Simulation summary

At the DFT-r2SCAN level, CuGe12Si16P3 (space group P1) (remark: without LO-TO splitting) shows a top optical phonon of 500 cm⁻¹.

According to r²SCAN+U+rVV10, 2H-YCuO2 (space group P63/mmc) has a calculated band gap of 3.29 eV. As measured, YCuO2 (phase not stated) has an optical gap of 3.5 eV.

According to HSE06 with independent particles, at long wavelengths, Ag2ZnSiS4 (space group I-4) has a long-wave birefringence by independent particles on HSE06's bands of 0.058 and a long-wave refractive index by independent particles on HSE06's bands of 2.32.

According to DFT-r2SCAN, Y2Cu2Si3 (space group Cmcm) has an energy of formation of -0.69 eV per atom.

At the DFT-r2SCAN level, Tm4CuAg3Hg2 (space group Amm2) shows a density of 11.19 g/cm³, an energy above competing phases of 69 meV/atom and a states at Fermi level of 0.75 per eV per atom.

At the revTPSS level, CsCl-type ruthenium monoaluminide shows an energy of formation of -0.63 eV per atom. Experiment gives RuAl (Pm-3m) a formation enthalpy of -124.1 kJ/mol (powder, direct synthesis calorimetry).

At the DFT-HSE06 level, SrGaN (space group P4/nmm) (remark: without scattering by electrons; metallic, and in good metals electrons carry most of the heat; the lattice part leaves out scattering by electrons, so may be too high) shows an electronic thermal conductivity by Wiedemann Franz at 300 K (PBEsol) of 26.00 W/(m K), a lattice thermal conductivity along a at 300 K by the Boltzmann equation in HSE06 of 3.24 W/(m K), a lattice thermal conductivity along b at 300 K by the Boltzmann equation in HSE06 of 3.24 W/(m K), a lattice thermal conductivity along c at 300 K by the Boltzmann equation in HSE06 of 1.61 W/(m K), a mean lattice thermal conductivity with one isotope of each element at 300 K by the Boltzmann equation in HSE06 of 2.72 W/(m K) and a lattice thermal conductivity in its best direction at 300 K by the Boltzmann equation in HSE06 of 3.24 W/(m K).

According to DFT-HSE06, Ca2Zn3TeS4 (space group I-4m2) has a net moment of 0.00 μB per atom.